crystal; symmetry; system; functional; remark; result; measured
CePt2Si2; P4/nmm; -; PBE; -; "ρ 10.93 g/cm3; ⟨dNN⟩ 2.601 angstrom; a-axis lattice constant 4.257 angstrom; c-axis lattice parameter 9.830 angstrom; Ce-site bond length averaged over the 16 nearest neighbours 3.248 angstrom"; a = 4.25, c = 9.8 Å (powder)
Ru2Rh3CoAl6; Pmmm; -2% uniaxial strain along [001]; MACE-MPA-0 (machine-learned potential); -; average volume per atom 13 A^3/atom; -
Al4NPAs2; Cm; +1.5% biaxial strain in the (001) plane; PBEsol; -; "energy difference ΔE with respect to the unstrained lattice 3.647 meV atom⁻¹; ⟨σ∥⟩ (tension positive) 2.061 GPa"; -
NbSe2; -; 2D form, -1.2% biaxial strain in its plane; PBEsol; -; lowest ω_opt(Γ) (< 0 if imaginary) 125.8 cm⁻¹; -
WMoSi4; P2; -1.5% biaxial strain in the (001) plane; PBE; -; calculated bandgap energy 0.0 eV; -
BaSrH4; P4/mmm; -; LDA; -; "Voigt–Reuss–Hill shear modulus 22.23 GPa; E_Hill 55.54 GPa; elastic modulus C11 65.56 GPa; elastic modulus C12 18.36 GPa; elastic modulus C13 24.17 GPa"; -
MnFe2Pt3Ni6; Pmm2; -; r²SCAN; -; "density of states N(E) averaged over approximately EF ± 0.4 eV 0.509 states/eV per atom; spin polarisation near the Fermi level -39.69 %; largest atomic spin magnetic moment 3.727 μB"; -
Na2Mn3O4; C2/c; -; PBE+U; -; "a-axis lattice constant 15.28 angstrom; b lattice parameter 5.821 angstrom; c-axis lattice parameter 5.861 angstrom; conventional unit cell angle β 107.3 °"; -
bromargyrite (AgBr); -; +1% biaxial strain in the (111) plane; PBEsol; -; electron effective mass 0.18 m₀; unstrained AgBr (Fm-3m): electron mass 0.282 mₑ (a polaron mass, not the bare band mass, by cyclotron resonance)
Ba2HfPbO6; P4/mmm; +1.5% biaxial strain in the (001) plane, other dimensions held; PET-OMAD-S (machine-learned potential); -; "energy difference ΔE with respect to the unstrained lattice 6.802 meV atom⁻¹; ⟨σ∥⟩ (tension positive) 4.639 GPa"; -
Ge4ScBi3Te10; Pm; +1.5% biaxial strain in the (001) plane; PBEsol; doubtful; calculated bandgap energy 0.4 eV; -
MgZn3Sb2S; P4/mmm; -; r²SCAN; -; density of states N(E) averaged over approximately EF ± 0.2 eV 0.319 states/eV per atom; -
AgInTe2; P3m1; -; RPBE; -; "D(EF) 0.224 states/eV per atom; Fermi-surface average of vF 2.325 10⁵ m/s"; -
beta′-TaRu; -; -; PET-OMat-S (machine-learned potential); -; lowest ω_opt(Γ) (< 0 if imaginary) 142.7 cm⁻¹; -
AuAg; Pmmn; -; PBE; -; average volume per atom 18 A^3/atom; -
D022 TiAl3; I4/mmm; -; PBE; -; "density of states N(E) averaged over approximately EF ± 0.2 eV 0.432 states/eV per atom; Fermi-surface average of vF 4.639 10⁵ m/s"; -